Calculated properties

GLLB-SC gives trigonal CaCd2P2 (P-3m1, trigonal) (-2% (0001) biaxial strain) a calculated bandgap energy of 1.93 eV. Measurements on unstrained CaCd2P2 (P-3m1) find a band gap of 1.58 eV (powder, photoluminescence).
SevenNet-0 (machine-learned potential) gives cubic manganese(II) telluride (Fm-3m, cubic) (remark: not the ground state) a mean atomic volume of 23.9 Å³/atom. Measurements on MnTe (P63/mmc) find a volume of 25.20 Å³/atom (diffraction).
GGA-PBEsol gives monoclinic ordered In0.4Ga0.6As0.4Sb0.6 (Cm, monoclinic) a formation energy of -0.13 eV atom⁻¹.
HSE06@PBE predicts that tetragonal ordered KTa0.5Nb0.5O3 (P4/mmm, tetragonal) (biaxially strained by +2% in the (001) plane, cell otherwise fixed) has a calculated bandgap energy of 3.37 eV. Experimentally, unstrained KTa0.5Nb0.5O3 (alloy) has a band gap of 3.6 eV.
PET-MAD-S 1.6 (machine-learned potential) gives orthorhombic Nb2Ru4CuAl3 (Amm2, orthorhombic) (+1.6% (010) biaxial strain) an E_strain of 6.707 meV/atom and an average in-plane stress (tensile positive) of 4.464 GPa.
MACE-MPA-0 (machine-learned potential) gives orthorhombic ZnTeO4 (Pnma, orthorhombic) a formation energy of -1.14 eV atom⁻¹.
GGA-PBE predicts that hexagonal close-packed magnesium metal (-2% (0001) biaxial strain) (remark: without LO-TO splitting) has a top zone-centre optical mode of 258 cm-1. Measurements on unstrained Mg (hcp, P63/mmc) find a highest zone-centre phonon of 7.23 THz, or 241 cm⁻¹ (290 K, Γ3+ mode, from force-constant fit to measured phonon data).
GGA-PBE gives tetragonal Sr3FeWO7 (I4mm, tetragonal) (applied [001]–[110] shear of +1.8%) (remark: doubtful) a DOS within ~0.4 eV of E_F of 0.311 states/eV per atom and a degree of spin polarisation around E_F of -47.13 %.
GGA-PBEsol gives alpha-aluminium oxide (R-3c, rhombohedral) (at a pressure of 9 GPa) an ε(0) of 9.4. Experiment gives Al2O3 (corundum, R-3c) at ambient pressure a static permittivity of 10 (microwave ceramic).
GGA-PBE predicts that CoIr (P4/nmm) (P4/nmm order with 17% unlike pairs) has a mean atomic volume of 12.8 Å³/atom.
GGA-PBE predicts that monoclinic GeSn2N4 (Pm, monoclinic) has an average electron effective mass of 0.14 mₑ.
GGA-PBEsol predicts that orthorhombic Fe4Co5Pt (Cmmm, orthorhombic) has a length of lattice vector a of 2.810 Å, a unit-cell parameter b of 4.122 Å, a length of lattice vector c of 20.02 Å, a crystallographic density D_x of 10.21 g cm⁻³ and an average distance from each atom to its closest neighbor of 2.407 Å.
GGA-PBEsol gives ilmenite sodium bismuthate(V) (R-3, rhombohedral) a crystallographic density D_x of 6.396 g cm⁻³, an average distance from each atom to its closest neighbor of 2.159 Å, a length of lattice vector a of 5.613 Å, a length of lattice vector c of 15.99 Å and an avg. NN distance at the Bi site (6 neighbors) of 2.135 Å. In experiments on NaBiO3 (R-3), the density is 6.5 g/cm³ (given as relative density) and a = 5.567, c = 15.989 Å (diffraction).
GGA-PBE predicts that Ba2RuSnO6 (P4/mmm) has a DOS within ~0.2 eV of E_F of 0.334 states/eV per atom.
HSE06@PBE gives monoclinic GeSi2N4 (Pm, monoclinic) a calculated bandgap energy of 4.99 eV.
GGA-PBEsol predicts that orthorhombic MgSn2Cd2S5 (Imm2, orthorhombic) (+0.8% (010) biaxial strain) has a longest center-to-vertex distance in the S coordination polyhedron of 2.907 Å and a lattice strain Δd/d_0 of the (010) planes of -0.453 %.
GGA-PBE predicts that hexagonal WHfS4 (P-6m2, hexagonal) (same cell size and shape as WVS4) has a DOS within ~0.2 eV of E_F of 0.153 states/eV per atom.
GGA-PBEsol predicts that rock-salt zinc(II) oxide (+0.8% (001) biaxial strain) (remark: without LO-TO splitting) has a top zone-centre optical mode of 270 cm-1. Experiment gives ZnO (P63mc) a highest zone-centre phonon of 552 cm⁻¹ (the silent B1 mode, at 10 K, by inelastic neutron scattering, on a single crystal).
GGA-PBE predicts that tetragonal CdNiCl4 (I-4, tetragonal) has a mean atomic volume of 29.4 Å³/atom.
Tersoff (force field) predicts that orthorhombic ordered Si0.5Ge0.5 (Pmma, orthorhombic) (+2.4% (100) biaxial strain) has a mean atomic volume of 22.0 Å³/atom.
r²SCAN gives monoclinic ordered ZnSe0.25Te0.75 (Pm, monoclinic) an ε(0) of 10.1.
GGA-PBEsol gives monoclinic ordered Ge0.5Si0.5O2 (P2_1, monoclinic) (-1.6% (001) biaxial strain) a mean atomic volume of 14.3 Å³/atom.
DFT-LDA gives trigonal Pb3Si3CGe5 (P3m1, trigonal) a calculated bandgap energy of 0.00 eV.
GGA-PBEsol predicts that orthorhombic InBAsP (Pmm2, orthorhombic) has a B_0 of 88 GPa.